Crystal & Space group & Case & observed & Theory & Remark & Result \\
\hline
Ge4 Mo1 Nb1 Ti6 & C2/m, #12 & - & - & HSE & - & formation energy -0.6 eV per atom \\
ZrZn5 & Cmmm & - & - & GGA-PBEsol & - & volume 15 Å³ per atom \\
Ag1 As4 Ba1 Li3 Sr3 & Cm, #8 & - & - & HSE & doubtful: it includes the strain energy of another functional's geometry & energy of mixing from Ba4Li3AgAs4 and Sr4Li3AgAs4 in the Imm2 structure 3.980 meV/atom \\
Al1 Cu1 O6 Sn2 & R3, #146 & - & - & GGA-PBEsol & - & volume 11 Å³ per atom \\
Mn5 Sn1 & Cmmm, #65 & - & - & GGA-PBEsol & - & density 8.886 g/cm³; mean distance to the nearest neighbour 2.426 Å; lattice constant a 3.813 Å; lattice constant b 10.14 Å; lattice constant c 3.803 Å; mean distance from the Sn site to its 12 nearest neighbours 2.686 Å \\
ordered Cs$_{1.5}$Li$_{1.5}$Sb & R$\bar{3}$m, #166 & - & - & HSE & - & computed smallest direct gap 2.013 eV \\
Cu2 Hf1 P2 & P$\bar{3}$m1, #164 & at 4 GPa & - & GGA-PBEsol & - & volume 14 Å³ per atom \\
Fe1 Hf2 Pd9 & P$\bar{3}$m1, #164 & - & - & MACE-MPA-0 (machine-learned potential) & not the ground state & transverse speed of sound in a polycrystal 2.629 km/s; elastic Debye temperature 348.3 K \\
ordered Cd$_{0.5}$Hg$_{0.5}$S & P$\bar{4}$m2, #115 & at 2 GPa & - & CHGNet 0.3.0 (machine-learned potential) & - & volume 26 Å³ per atom \\
Li2CdSnS4 & I-42m & -3% biaxial strain in the (001) plane & unstrained Li2CdSnS4 (Pmn21): volume 22.48 Å³/atom (296 K, diffraction) & MACE-MPA-0+D3(BJ) (machine-learned potential) & - & volume 22 Å³ per atom \\
ordered Na$_{0.5}$Li$_{0.5}$InTe$_{2}$ & I$\bar{4}$, #82 & - & - & r²SCAN+D3(BJ) & - & volume 35 Å³ per atom \\
Ge5 Se5 Sn1 Te1 & P3m1, #156 & - & - & HISS & - & computed band gap 0.6 eV \\
Al3 Ga2 In2 P7 & R3m, #160 & - & - & r²SCAN & doubtful & lattice thermal conductivity along the c axis at 300 K 16.67 W/(m K) \\
Ir1 P1 S1 & P2$_{1}$3, #198 & - & - & HSE & - & volume 15 Å³ per atom \\
N1 Sc3 Zn1 & P6$_{3}$/m, #176 & - & - & GGA-PBEsol & doubtful & resistivity at 300 K 87 μΩ cm \\
As2 Ga5 In1 P4 & P3m1, #156 & - & - & GW (G₀W₀@PBEsol) & - & computed smallest direct gap 1.119 eV \\
Ba2 Cr1 O6 Sb1 & Fm$\bar{3}$m, #225 & - & - & HSE & - & formation energy -2.3 eV per atom \\
C3 N1 Ti2 V2 & Cmmm, #65 & - & - & r²SCAN & - & density 5.449 g/cm³; mean distance to the nearest neighbour 2.042 Å; lattice constant a 6.019 Å; lattice constant b 8.363 Å; lattice constant c 2.999 Å; mean distance from the V site to its 6 nearest neighbours 2.116 Å \\
ordered Cs$_{0.25}$K$_{0.75}$H & I4/mmm, #139 & +1.6% biaxial strain in the (001) plane & - & r²SCAN & - & static dielectric constant 13 \\
K2 Rb1 S4 W1 & I$\bar{4}$2m, #121 & - & - & PET-MAD-S 1.6 (machine-learned potential) & - & volume 30 Å³ per atom \\
Ir2 Si1 & P$\bar{6}$2m, #189 & - & - & HSE & without LO-TO splitting & highest zone-center phonon frequency 454 cm⁻¹ \\
Cu1 Ge1 Y2 & Amm2, #38 & - & - & PET-OMAD-S (machine-learned potential) & - & lowest optical phonon at the zone centre (negative if imaginary) 113.4 cm⁻¹ \\
Al1 Pd1 Rh2 & I4/mmm, #139 & on the lattice of Rh2PdSn & - & r²SCAN & doubtful & resistivity from phonons at 300 K (in the basal plane) 98.84 μΩ cm; resistivity from phonons at 300 K (along c) 106.2 μΩ cm; electron-phonon coupling constant λ 1.274; electrons' mean free path at 300 K 1.364 nm \\
NaAgF2 & P21/m & +2% uniaxial strain along [100], other dimensions held & - & r²SCAN & - & computed band gap 1.4 eV \\
Cr2 N3 V4 & C2, #5 & on the lattice of Nb2V4N3 & - & r²SCAN & doubtful & density of states within about 0.2 eV of the Fermi level 0.767 states/eV per atom; spin polarisation near the Fermi level 25.14 %; largest spin moment on one atom 2.243 μB \\
Al1 Co1 Hf1 Ru1 & F$\bar{4}$3m, #216 & - & - & GGA-PBEsol & - & bulk modulus 204 GPa \\
ordered Hg$_{0.5}$Zn$_{0.5}$S$_{0.5}$Se$_{0.5}$ & R3m, #160 & -1% biaxial strain in the (0001) plane & - & r²SCAN & - & energy relative to the unstrained cell 1.505 meV/atom; mean in-plane stress, positive in tension -0.999 GPa \\
wurtzite GaN & P63mc & +2% biaxial strain in the (10-10) plane, other dimensions held & unstrained GaN (hexagonal, P63mc): refractive index 2.4; unstrained GaN (wurtzite, P63mc): electronic permittivity 5.35 (high-frequency) & GGA-PBEsol & - & lowest optical phonon at the zone centre (negative if imaginary) 136.6 cm⁻¹; mean electronic relative permittivity 6.131; long-wavelength refractive index (mean over directions) 2.476 \\
Fe2 N1 Sc1 V1 & P4/mmm, #123 & - & - & GGA-PBEsol & - & formation energy -0.4 eV per atom \\
CdZnGaAl2 & I4mm & - & - & r²SCAN & - & resistivity times mean free path, ρλ (along c) 28.62 10⁻¹⁶ Ω m² \\
NiRu3 & C2/m & - & - & r²SCAN & - & formation energy 0.2 eV per atom \\
Nb4 Ta3 Ti1 & P4/mmm, #123 & - & - & r²SCAN & - & formation energy 0.0 eV per atom \\